Computed values

SrIn₂AsP (P2₁/m, no. 11) | G0W0@r2SCAN, with spin-orbit coupling where it matters, averaged at 300 K, over all directions | ⟨mh*⟩ (G₀W₀) 0.66 m0
SrB2O4 (Pbcn) | r2SCAN+rVV10 | lowest zone-center optical phonon frequency 50 cm^-1 | maximum phonon frequency ω_max at Γ (with NAC) 1598 cm^-1
CuCdAuSiTe₄ (I4̄, no. 82), temperature: 300 | Boltzmann equation in PBEsol | phonon ⟨Γ/ω⟩ at 300 K (PBEsol, BTE) 4.15 % | interband tunnelling share of κ_lat at 300 K (Boltzmann equation, PBEsol functional) 7.10 %
LiCoO2 (Fd-3m), temperature: 300 | Boltzmann equation in PET-MAD, on a structure that the potential relaxed and DFT didn't | off-diagonal fraction κOD/κL at 300 K (phonon Boltzmann transport, MLFF) 3.57 % | 4-phonon scattering normalised by total scattering for heat-transporting modes at 300 K (phonon Boltzmann equation, MLFF) 5.4 % | cutoff MFP giving half of the total lattice thermal conductivity at 300 K by the BTE with a machine-learned force field 58.4 nm | 300 K lattice thermal conductivity (LTC) along a from the Peierls–Boltzmann equation using a machine-learned potential 14.51 W/m-K | bb component of the lattice thermal conductivity tensor at 300 K (BTE with MLIP force constants) 14.51 W/m-K | lattice thermal conductivity along the c axis at 300 K (BTE, MLIP) 14.51 W/m-K; vs experimental value: LiCoO2 (R-3m): thermal conductivity 4 W/(m K) (polycrystal, 280 K, steady-state)
NaN₃ (I4/mcm, no. 140) | r2SCAN | volume 12 Å3/atom
TlInAl₂As₄ (I4̄, no. 82) | r2SCAN+rVV10 | elastic shear modulus 34 GPa | elastic modulus (E) 87 GPa
Ti₂GaN (P6₃/mmc, no. 194) | r2SCAN, from the Fermi surface | direction-averaged plasma frequency 3.82 eV
SrPbSn2 (R-3m) | anisotropic Eliashberg theory in r2SCAN | anisotropic Migdal–Eliashberg critical temperature Tc calculated with r²SCAN 3.4 K
MgAl2Te4 (Amm2) | r2SCAN+rVV10 | density 4.33 g cm⁻³ | formation energy with respect to competing phases 51 meV per atom | cohesive energy per atom 3.40 eV/atom
Sn₂As₃P (Pbam, no. 55) | HSE06 | magnetization M 0.0 μB/atom
Rb₂Ba₂Mg₇Ga₄F₂₄ (Fd3̄m, no. 227), (100)-oriented surface | r2SCAN (remark: perhaps lowered by a distortion) | γ_surf 0.5 J/m2
Ca₂Hg₁₁Pb₅ (P6̄2m, no. 189) | r2SCAN | heat of formation -0.1 eV/atom
Nb₅ReNi₂B₆ (Amm2, no. 38) | r2SCAN | heat of formation -0.7 eV/atom
Hg₃GeTe₅ (C222₁, no. 20), start: r²SCAN, carriers: electrons | G0W0@r2SCAN | me* (G0W0, lightest direction) 0.07 m0 | largest principal electron effective mass (G₀W₀) 0.17 m0 | assured electron DOS mass mde from one-shot GW 0.09 m0 | G0W0 Fermi surface complexity factor for electrons 1 | assured electron complexity factor (G0W0) 1
ZrNb₁₃N (P4/mmm, no. 123), spin-orbit: if heavy | isotropic Eliashberg theory in r2SCAN | r2SCAN superconducting transition temperature from isotropic Eliashberg theory including any spin-orbit correction 15.9 K
MoTe₃O₉ (P31c, no. 159) | r2SCAN+rVV10, at 300 K with vibrations | V(300 K) from r2SCAN with phonon contributions 14.00 Å3/atom